Simulation summary

With GGA-PBE, we obtain for GeSnO3 in Pm-3m a lowest zone-centre optic mode frequency (negative when imaginary) of -240.2 cm⁻¹. With PBE+D3, we obtain for Te-I (pressure: 8 GPa) (remark: doubtful: it relaxed to a cell whose proportions differ from the given one's by over 8%; without LO-TO splitting) an ω_max(Γ) of 136 cm⁻¹. Experiment gives Te (hexagonal (trigonal) tellurium, P3121) at ambient pressure a highest zone-centre phonon of 141.1 cm⁻¹ (Raman). Calculations on InGaNAs in P3m1 (uniaxially strained by +2.4% along [11-20]) with MACE-MPA-0 (machine-learned potential) yield a strain energy of 2.355 meV atom⁻¹ and an axial stress under uniaxial loading (tensile positive) of 1.610 GPa. Calculations on TiMoN2 in P-3m1 (pressure: 15 GPa) with PW91 yield a V/N of 9.5 Å^3/atom. With LDA, we obtain for CaGa2Se4 in I-4 a calculated bandgap of 2.06 eV. With SevenNet-0 (machine-learned potential), we obtain for Ag2CuSn in Pm a bulk elastic modulus of 83 GPa. Calculations on Bi3MnWO9 in P21 with PBE+U yield a ΔEf of -1.90 eV atom⁻¹. With HSE, we obtain for a two-dimensional (2D) nanosheet of PtTe2 a conduction band minimum below the vacuum level of 3.93 eV. Calculations on Al3InAs4 in P-43m (on the lattice of InGa3As4) with r²SCAN yield a calculated minimum direct energy gap of 1.885 eV. Calculations on NbReSSe3 in P3m1 with PBE+D3(BJ) yield a mass density of 7.719 g/cm3, a ⟨dNN⟩ of 2.510 angstrom, a unit-cell parameter a of 3.351 angstrom, a unit cell dimension c of 12.13 angstrom and a ⟨dNN⟩ (Nb site, 6-fold coordination) of 2.579 angstrom. Calculations on Ruddlesden-Popper Ba2PbO4 with HSE06@PBE yield a calculated bandgap of 2.42 eV. As measured, Ba2PbO4 (I4/mmm) has an optical gap of 1.45 eV (from a Tauc plot, at an unstated temperature, by diffuse reflectance, on a powder). Calculations on beta′-TaRu (+1% biaxial strain parallel to (110)) with GGA-PBEsol yield a N(E) within ~0.2 eV of EF of 0.986 states/eV per atom, an average vF of 5.014 10⁵ m/s, a strain energy of 2.586 meV atom⁻¹ and a mean biaxial stress (tension positive) of 2.986 GPa. With GGA-PBE, we obtain for KAlZr2O6 in Amm2 a V/N of 18.6 Å^3/atom. With r²SCAN, we obtain for YSc4InN6 in Cm (uniaxially strained by -3% along [010]) a hole effective mass mh* harmonically averaged over directions of 0.425 m_e, a strain energy of 11.87 meV atom⁻¹ and an axial stress under uniaxial loading (tensile positive) of -10.59 GPa. With GGA-PBEsol, we obtain for a two-dimensional (2D) nanosheet of ordered MoSe0.5S1.5 (biaxially strained in plane by -0.8%) an ionization potential of 5.76 eV. Calculations on ScPO4 in I-4 (+2.4% biaxial strain parallel to (001)) with PET-OMAD-S (machine-learned potential) yield a strain energy of 3.881 meV atom⁻¹ and a mean biaxial stress (tension positive) of 1.212 GPa.